When half-Heusler TiPtGe [F4̄3m] (biaxially strained by +1% in the (111) plane, cell otherwise fixed) is calculated with PET-MAD-S 1.6 (machine-learned potential) (remark: without LO-TO splitting), the ω_max(Γ) is 243 cm^-1.
We ran PET-OMat-S+D3(BJ) (machine-learned potential) on BiSb₃S₃Te₃ [R3m] (remark: without LO-TO splitting) and found that its ω_max(Γ) is 224 cm^-1.
We ran PBE+D3 on CdHgSe2 [P3m1] (-4.5% biaxial strain in the (11-20) plane, other dimensions held) (remark: without LO-TO splitting) and found that its ω_max(Γ) is 216 cm^-1.
When MgZnO₂ [Pmc2₁] (+2% uniaxial deformation along [100], cell otherwise fixed) is calculated with PBEsol (remark: without LO-TO splitting), the ω_max(Γ) is 527 cm^-1.
We ran r2SCAN on LaH₂ [Fm3̄m] (with the lattice vectors of LuH₂) (remark: without LO-TO splitting) and found that its ω_max(Γ) is 1374 cm^-1.
We ran PET-OMat-S (machine-learned potential) on a sheet of Ge2SSe (+2% biaxial strain in its plane) (remark: doubtful: it relaxed to a cell whose proportions differ from the given one's by over 8%; without LO-TO splitting) and found that its ω_max(Γ) is 305 cm^-1.
When BaAuTeF [P4/nmm] is calculated with PBEsol (remark: without LO-TO splitting), the ω_max(Γ) is 226 cm^-1.
We ran PET-OMAD-S (machine-learned potential) on ZrAg₂ [I4/mmm] (remark: without LO-TO splitting) and found that its ω_max(Γ) is 197 cm^-1.
We ran SevenNet-0 (machine-learned potential) on YIn₃Te₄ [I422] (remark: without LO-TO splitting) and found that its ω_max(Γ) is 133 cm^-1.
When zinc-blende TaC is calculated with r2SCAN (remark: without LO-TO splitting), the ω_max(Γ) is 629 cm^-1.
We ran r2SCAN on wurtzite CdTe [P63mc] (remark: without LO-TO splitting) and found that its ω_max(Γ) is 143 cm^-1. As measured, CdTe (F-43m) has a highest zone-centre phonon of 141 cm⁻¹ (Raman scattering).
When TiSiO₄ [C2] is calculated with SevenNet-0 (machine-learned potential) (remark: without LO-TO splitting), the ω_max(Γ) is 1179 cm^-1.
When GaBP₂ [P6̄m2] is calculated with rev-vdW-DF2 (remark: without LO-TO splitting), the ω_max(Γ) is 594 cm^-1.
When orthorhombic perovskite BaPbO₃ (+1% uniaxial deformation along [100], cell otherwise fixed) is calculated with PET-OMAD-S (machine-learned potential) (remark: without LO-TO splitting), the ω_max(Γ) is 565 cm^-1.
When Sr₂RuTaO₆ [P4/mmm] is calculated with SevenNet-l3i5 (machine-learned potential) (remark: without LO-TO splitting), the ω_max(Γ) is 740 cm^-1.
When rhombohedral Sb [R-3m] (at 4.5 GPa) is calculated with PET-OMat-S (machine-learned potential) (remark: without LO-TO splitting), the ω_max(Γ) is 143 cm^-1. Experimentally, Sb (rhombohedral beta-antimony, R-3m) at ambient pressure has a highest zone-centre phonon of 150.1 cm⁻¹ (Raman microscopy).
We ran MACE-MPA-0 (machine-learned potential) on LaB₆ [Pm3̄m] (2 GPa) (remark: without LO-TO splitting) and found that its ω_max(Γ) is 1263 cm^-1. Experimentally, LaB6 (Pm-3m) at ambient pressure has a highest zone-centre phonon of 1242 cm⁻¹ (A1g mode, Raman).
We ran PET-OMat-S (machine-learned potential) on Co₄InAl [P6̄m2] (remark: without LO-TO splitting) and found that its ω_max(Γ) is 306 cm^-1.
When Mg₅S₃Se₂ [R3m] is calculated with PET-MAD-S 1.6+D3(BJ) (machine-learned potential) (remark: without LO-TO splitting), the ω_max(Γ) is 404 cm^-1.
When rock-salt HfC (-3% uniaxial deformation along [001], cell otherwise fixed) is calculated with MACE-MPA-0 (machine-learned potential) (remark: without LO-TO splitting), the ω_max(Γ) is 478 cm^-1.
We ran PET-OMat-S (machine-learned potential) on AuAg3In3Ga [Amm2] (remark: without LO-TO splitting) and found that its ω_max(Γ) is 154 cm^-1.
We ran SevenNet-l3i5+D3(BJ) (machine-learned potential) on BaSrTi₂O₆ [Amm2] (biaxially strained by +2.4% in the (001) plane, cell otherwise fixed) (remark: without LO-TO splitting) and found that its ω_max(Γ) is 629 cm^-1.
We ran rigid-ion Morse (force field) on cubic BaZrO3 [Pm-3m] (remark: without LO-TO splitting) and found that its ω_max(Γ) is 815 cm^-1. Experiment gives BaZrO3 (Pm-3m) a highest zone-centre phonon of 516 cm⁻¹ (cubic perovskite, single crystal, infrared reflectivity with Kramers-Kronig analysis).
When KNaH₂ [P4/mmm] is calculated with BLYP+D3(BJ) (remark: without LO-TO splitting), the ω_max(Γ) is 915 cm^-1.